DFT results

1. AcFe2Ge2 [I4/mmm]: DFT (r2SCAN) magnetic moment 0.0 μB per atom
2. TiNi₂B₂C [I4/mmm]: DFT (r2SCAN) shear modulus μ 51 GPa, Young's modulus 143 GPa
3. orthorhombic LaScO3 [Pnma]: DFT (r2SCAN) electronic contribution to the dielectric constant from r2SCAN 4.63
4. Bi₄S₃ [R3m]: hybrid DFT (HSE06) calculated band-gap energy 1.2 eV
5. Ca(OH)₂ [Pnma]: DFT-PBE magnetic moment 0.0 μB per atom
6. La₂CoGe₃ [P6/mmm]: DFT-PBE bulk modulus B_0 79 GPa
7. PdBr₂ [P2₁/c]: hybrid DFT (HSE06) calculated band-gap energy 1.6 eV
8. EuRh₂Si₂ [I4/mmm]: DFT-PBE maximum local moment m_max 6.64 μ_B, magnetization 0.93 T, absolute value of the spin polarization at E_F 42 %, E(lowest non-FM order) − E(FM) 3 meV per magnetic atom; vs experiment: saturation moment per atom = 1.4 μB (tetragonal, single crystal, in a saturating field, SQUID magnetisation)
9. MgThO3 [R3c]: DFT (r2SCAN) enthalpy of formation -3.5 eV/atom
10. LiB₃O₅ [Amm2]: r²SCANh magnetic moment 0.0 μB per atom
11. CrVO4-type TlPO₄: r²SCAN+rVV10 enthalpy of formation -1.8 eV/atom
12. SmZn₂ [Imma]: DFT-PBE volumetric mass density 7.42 g/cm³, formation energy ΔE_cp relative to the most competing phases -34 meV atom⁻¹, electronic density of states at the Fermi level N(E_F) 0.87 per eV per atom
13. CrMnSn₄ [P4/nbm]: DFT (r2SCAN) bulk modulus B_0 58 GPa
14. Ca₂LaRuO₆ [P2₁]: PBE0 E_g (PBE0) 3.49 eV
15. Ta₃W₅Ni₄ [P4/mmm]: DFT (r2SCAN) shear modulus μ 115 GPa, Young's modulus 303 GPa
16. Li₃NbO₄ [I-42m]: hybrid DFT (HSE06) calculated band-gap energy 7.0 eV
17. LaPtGa [I4₁md]: DFT (r2SCAN) calculated band-gap energy 0.0 eV
18. Tl₂AgBiF₆ [P2₁/c]: hybrid DFT (HSE06) calculated lowest direct bandgap 4.13 eV
19. NbRe₂Al [Fm-3m]: DFT (r2SCAN) magnetic moment 0.0 μB per atom
20. ordered Cs₀.₇₅K₀.₂₅Cl [P4/mmm]: r²SCAN+rVV10 volumetric mass density 3.43 g/cm³, formation energy ΔE_cp relative to the most competing phases 56 meV atom⁻¹, cohesive energy E_c 3.33 eV/atom
21. Sc(SO₄)Br [P4/nmm]: r²SCAN+rVV10 enthalpy of formation -2.2 eV/atom
22. Rb₂MnF₅ [P4/mmm]: hybrid DFT (HSE06) calculated band-gap energy 4.1 eV
23. KInO₂ [R-3m]: DFT-PBE volumetric mass density 5.13 g/cm³, formation energy ΔE_cp relative to the most competing phases -84 meV atom⁻¹, cohesive energy E_c 3.91 eV/atom
24. Mn₄CoIrGa₂ [Pmn2₁]: DFT (r2SCAN) magnetic moment 0.0 μB per atom